orthorhombic SrSnO3 [Pnma], (001) surface, 8.6 Å film by DFT (PBEsol) -> E_vac − E_VBM 5.97 eV [experimental value: SrSnO3 (Pnma): ionisation energy = 8.024 eV (film, 11 nm, in situ UPS)]
ZrTiSi4 [P-1], (010) surface, 10.0 Å film by OFR2 -> work function φ 3.78 eV
LaAuAl6 [P4/mmm] by r2SCAN-L (remark: doubtful: it includes the strain energy of another functional's geometry) -> ΔHf -0.40 eV per atom
Cd3PbS4 [Pm-3m, no. 221] by SCAN+rVV10 -> volume 21.5 Å3/atom
PdNi2Al3 [P4/mmm, no. 123] by hybrid DFT (HSE06) (remark: doubtful: it includes the strain energy of another functional's geometry) -> ΔHf -0.82 eV per atom
antiperovskite La3InN [Pm-3m, no. 221], neutral La vacancy, 40-atom cell by DFT (r2SCAN) -> DOS within ~0.4 eV of EF 0.528 states/eV per atom
LiLa2O3H [Immm] by MACE-MPA-0 (machine-learned potential) -> ΔHf -2.69 eV per atom
ordered Cs0.5K0.5AlTe2 [C2, no. 5] by DFT (PBEsol) -> volume 37.8 Å3/atom
GaAl5N4P2 [Cm], neutral Al vacancy (site 3 of 5), 24-atom cell, from the pure elements by DFT (PBEsol) -> E_f 4.35 eV
MgZn3O4 [I4/mmm], neutral Mg vacancy, 40-atom cell, from the pure elements by DFT (PBEsol) -> E_f 6.82 eV
ScTiNi [Pnma, no. 62], (001) surface, 14.7 Å film by hybrid DFT (HSE06) (remark: doubtful: it includes the strain energy of another functional's geometry) -> specific surface energy 1.97 J m-2
Ga3Al4P6As [Cm, no. 8], Pb atom occupying a Ga lattice site (site 1 of 3), 1 in 9 by DFT (r2SCAN) -> substitution energy E_sub 2.40 eV